Calculated properties

1. rhombohedral sodium bismuth sulfide (NaBiS₂) [R3̄m], ε_biax = +0.8% in the (0001) plane: PW91 average electron effective mass 0.25 m_e
2. tetragonal titanium aluminide (TiAl) [P4/nmm]: GGA-PBE D(E) averaged from about 0.2 eV below to about 0.2 eV above E_F 0.964 states/eV per atom, Fermi-surface average of v_F 3.226 10⁵ m/s
3. tetragonal LiCdPO₄ [I4̄], biaxially strained by +1.6% in the (110) plane, cell otherwise fixed: PBE+D3(BJ) computed direct band gap 3.597 eV
4. trigonal GeCSi₂O₈ [P3], at a pressure of 15 GPa: GGA-PBE unit-cell parameter a 4.498 Å, unit-cell parameter c 8.218 Å, theoretical density 3.100 g/cm3, average nearest-neighbour interatomic distance 1.504 Å, min. Si–1NN distance 1.573 Å, longest Si–neighbour distance in the first coordination sphere 1.604 Å
5. rhombohedral CdBe₄S₄Te [R3m]: PET-OMat-S (machine-learned potential) lowest zone-centre optic mode frequency (negative when imaginary) 29.06 cm-1
6. orthorhombic MoGeSi [Cmmm], +2.4% [001] uniaxial strain, lateral dimensions fixed: GGA-PBE computed E_g 0.00 eV
7. tetragonal zirconia: LDA (remark: without LO-TO splitting) highest optical phonon frequency at Γ 662 cm-1 [lab value: highest zone-centre phonon = 648 cm⁻¹ (tetragonal, powder, Raman spectroscopy)]
8. orthorhombic Ba₂YTaF₁₂ [C222], uniaxial [010] strain of +2%: PET-OMat-S (machine-learned potential) strain-induced change in total energy 0.759 meV atom⁻¹, uniaxial tensile stress (negative in compression) 0.824 GPa